First-principles data

When tetragonal Cu2 Ga1 In1 Te4 in I-4, #82 is calculated with hybrid DFT (HSE06), the computed band-gap energy is 1.20 eV. Experimentally, Cu2 Ga1 In1 Te4 (alloy, I-42d) has a band gap of 1.27 eV (film, optical absorption).

When orthorhombic tin monoxide in Pmn2<sub>1</sub>, #31 (+2.4% shear strain between [100] and [001]) is calculated with DD-RSH-CAM, the computed band-gap energy is 2.37 eV. Experimentally, unstrained SnO (P4/nmm) has a band gap of 0.7 eV.